Task: estimate the GFN1-xTB (tight binding) result for rhombohedral Ti₄HfCN₄ (R3m, rhombohedral) ((0001)-plane biaxial strain: -2.25%).
Answer: E_strained − E_unstrained 13.92 meV per atom and average in-plane normal stress (+ tensile, − compressive) -11.19 GPa

Task: estimate the DFT-r2SCAN result for monoclinic RuIr₅ (C2/m, monoclinic).
Answer: DOS near EF (about ±0.2 eV) 0.821 states/eV per atom

Experimentally, unstrained LiCl (Fm-3m) has a band gap of 9.4 eV.
Q: What does DFT (LDA) give for LiCl (P63mc) (+3% shear strain between [0001] and [11-20])?
A: The calculated minimum vertical band gap is 5.738 eV.

Task: estimate the SevenNet-0 (machine-learned potential) result for PbSrHf2O6 (P4/mmm).
Answer: second-order elastic constant C44 71.32 GPa, Poisson's ratio (Hill) 0.278, speed of sound (longitudinal, polycrystalline) 5.709 km/s, polycrystalline shear wave velocity 3.168 km/s and Debye temperature from elastic constants 433.2 K

Q: What does DFT-PBEsol give for orthorhombic CrMoC₂ (Pmm2, orthorhombic)?
A: The E_form is -0.11 eV per atom.

Q: What does r²SCAN+rVV10 give for rhombohedral Ga₅AlN₆ (R3, rhombohedral) ((0001)-plane biaxial strain: -1.6%)?
A: The me* is 0.22 m0.

As measured, Ge (Fd-3m) has a volume of 22.63 Å³/atom (298 K, diffraction).
Q: What does GFN1-xTB (tight binding) give for Ge-IV?
A: The V/N is 22.6 Å³/atom.

Task: estimate the MEAM (force field) result for orthorhombic Fe₃Co (Cmmm, orthorhombic) (+1.5% [010] uniaxial strain).
Answer: E_strained − E_unstrained 1.740 meV per atom and stress along the uniaxial loading direction (positive for tension) 3.228 GPa

Task: estimate the DFT-PBEsol result for monoclinic ordered Ge₀.₅SiSn₀.₅C (Cm, monoclinic) (+0.5% [010] uniaxial strain).
Answer: DOS near EF (about ±0.2 eV) 0.107 states/eV per atom, E_strained − E_unstrained 0.141 meV per atom and stress along the uniaxial loading direction (positive for tension) 0.696 GPa

Q: What does DFT-r2SCAN give for tetragonal ordered GaP₀.₂Sb₀.₈ (P4/mmm, tetragonal)?
A: The V/N is 21.7 Å³/atom.

Task: estimate the DFT-PBE result for monoclinic ordered ScGa₀.₅Al₀.₅O₃ (Cm, monoclinic) (remark: doubtful).
Answer: direction-averaged hole mass mh (harmonic mean) 2.536 m0

Q: What does DFT-PBEsol give for AlBNSb (Cm)?
A: The DOS near EF (about ±0.2 eV) is 0.280 states/eV per atom.

Experimentally, Se (P3221) has a shear modulus of 6.46 GPa (gray), a Young's modulus of 24 GPa, a C11 of 18.7 GPa (hexagonal, single crystal, 300 K), a C12 of 7.1 GPa (hexagonal, single crystal, 300 K) and a C13 of 25.2 GPa (trigonal, single crystal, 298 K).
Q: What does DFT-r2SCAN give for trigonal Se (P3₂21, trigonal)?
A: The arithmetic mean of the Voigt and Reuss shear moduli is 7.74 GPa, the E_VRH is 19.66 GPa, the second-order elastic constant C11 is 13.49 GPa, the second-order elastic constant C12 is 5.41 GPa and the second-order elastic constant C13 is 13.83 GPa.

Task: estimate the DFT (LDA) result for antifluorite Be₂Si ((001)-plane biaxial strain: +1%).
Answer: V/N 11.8 Å³/atom

Task: estimate the PET-MAD-S 1.6 (machine-learned potential) result for cubic LaPd₃Se₄ (Pm3̄n, cubic) ((110)-plane biaxial strain: +1.5%).
Answer: V/N 22.3 Å³/atom

Q: What does PET-OMAD-S (machine-learned potential) give for alpha-NaFeO2-type LiInSe2 (R-3m)?
A: The V/N is 21.1 Å³/atom.

Q: What does DFT-PBE give for cubic Fe₃Al (Fm3̄m, cubic)?
A: The min. optical phonon freq. at Γ (imag. as negative) is 203.2 cm⁻¹.

Q: What does DFT-PBEsol give for cubic RbMoIn₂F₆ (Fm3̄m, cubic)?
A: The magnetic moment is 0.30 Bohr magnetons per atom.

Q: What does DFT-PBEsol give for monoclinic ordered Sc₀.₂₅Ga₀.₂₅Al₀.₅N (Pm, monoclinic) ((010)-plane biaxial strain: +3%)?
A: The εs is 11.2.

Task: estimate the DFT (LDA) result for trigonal ordered Ge₀.₅Si₀.₅C (P3m1, trigonal) (P3m1-ordered, unlike-pair fraction 38%).
Answer: calculated band-gap energy 2.17 eV

Q: What does DFT (LDA) give for Ti3InN4 (Pm-3m)?
A: The DOS near EF (about ±0.2 eV) is 0.450 states/eV per atom.

Q: What does DFT (LDA) give for tetragonal Na₂MnGeS₄ (I4̄2m, tetragonal) ((110)-plane biaxial strain: -3.6%)?
A: The largest single-site spin moment (m_max) is 4.500 Bohr magnetons.

Task: estimate the DFT-PBE result for monoclinic Y₈Fe₅C₁₂ (C2/m, monoclinic).
Answer: V/N 14.3 Å³/atom

Q: What does DFT-PBEsol give for orthorhombic AgLiTa₂O₆ (Cmmm, orthorhombic)?
A: The direction-averaged hole mass mh (harmonic mean) is 0.834 m0.